First-principles data

Crystal & Symmetry & Case & experimental value & Method & Remark & Result \\
\hline
cubic SnCuEr & F-43m & - & - & WC & - & total magnetic moment per atom 0.89 μB per atom \\
AgCuIn2Se4 & Aem2 & - & - & DFT-r2SCAN & doubtful: it includes the strain energy of another functional's geometry & E_f -0.50 eV per atom \\
CuPt-ordered Ga2AsSb & R3m & at 1.5 GPa & - & DFT-PBEsol & - & DOS near E_F (about ±0.2 eV) 0.023 states/eV per atom \\
tetragonal Ti2PbSrO6 & P4mm & - & - & DFT-PBEsol & doubtful & electron band mass 0.64 m₀ \\
rhombohedral BiLa2CaO6 & R-3 & - & - & DFT-PBE & - & DOS near E_F (about ±0.2 eV) 0.512 states/eV per atom \\
trigonal AlBiPAs & P3m1 & on the lattice of InAlPAs & - & DFT-PBE & - & softest optical mode frequency at q = 0 (negative if unstable) -41.90 cm⁻¹ \\
InAlSb2 & P-4m2 & - & - & DFT-PBE & - & E_f -0.14 eV per atom \\
orthorhombic HfGeTiO6 & Imm2 & - & - & DFT-PBEsol & - & atomic volume 9.6 A^3/atom \\
FeCoPdNi & Pmmm & - & - & EAM (force field) & - & bulk modulus 155 GPa \\
Al2GaP2As & P3m1 & - & - & DFT-PBEsol & - & E_f -0.48 eV per atom \\
rhombohedral vanadium(III) oxide & R-3m & +0.8% biaxial strain in the (0001) plane & - & DFT-PBE & - & DOS near E_F (about ±0.2 eV) 0.420 states/eV per atom \\
tetragonal OsTaBa2O6 & P4/mmm & - & - & rSCAN & - & theoretical electronic band gap 0.00 eV \\
trigonal ordered In0.5Ga0.5S0.5Se0.5 & P3m1 & - & - & PBE+D3(BJ)-ATM & - & E_f -0.56 eV per atom \\
HfSiN2O & Cc & - & - & HSE06+D3(BJ)-ATM & - & theoretical smallest direct gap 5.015 eV \\
tetragonal ordered W0.5Mo0.5O3 & P4mm & - & - & DFT-PBE & doubtful: the gap is so narrow that the bands may be inverted & m_h* (harmonic average over directions) 1.677 m₀ \\
trigonal SnSi5 & P3m1 & - & - & PET-OMat-S (machine-learned potential) & - & softest optical mode frequency at q = 0 (negative if unstable) 66.29 cm⁻¹ \\
monoclinic ordered Ge0.5Si0.5O2 & Cc & -1.6% biaxial strain in the (001) plane & - & revPBE & - & strain energy 1.936 meV/atom; mean in-plane normal stress in the tension-positive convention -1.241 GPa \\
cubic In3HfN4 & Pm-3m & - & - & r2SCAN+SOC & doubtful: it includes the strain energy of another functional's geometry & E_f -0.26 eV per atom \\
cubic AlIr & Pm-3m & on the lattice of FeAl & - & DFT-PBE & - & average nearest-neighbor distance ⟨d_NN⟩ 2.495 Å; average distance from the Ir site to its 8 nearest neighbors 2.495 Å \\
ZrCu2Au & Fm-3m & - & - & DFT-PBEsol & - & E_f -0.34 eV per atom \\
trigonal cadmium selenide & P3221 & - & CdSe (P63mc): volume = 28.05 Å³/atom (diffraction) & PET-MAD-S 1.6 (machine-learned potential) & - & atomic volume 25.5 A^3/atom \\
orthorhombic NiCoSi2 & Pmm2 & - & - & DFT-PBE & - & lattice parameter a 2.907 Å; unit-cell edge length b 3.320 Å; c-axis length 4.747 Å; density 6.299 g/cm³; average nearest-neighbor distance ⟨d_NN⟩ 2.356 Å; shortest Ni nearest-neighbour distance 2.365 Å \\
orthorhombic ordered Zr0.5Ti0.5Si & Pmmn & at 12 GPa & - & DFT-PBEsol & - & lattice parameter a 3.610 Å; unit-cell edge length b 7.293 Å; c-axis length 4.544 Å; density 5.421 g/cm³; average nearest-neighbor distance ⟨d_NN⟩ 2.557 Å; shortest Zr nearest-neighbour distance 2.673 Å \\
tetragonal ScTiLa2O6 & P4/mmm & on the lattice of La2TiFeO6 & - & DFT-PBEsol & - & DOS near E_F (about ±0.2 eV) 0.337 states/eV per atom \\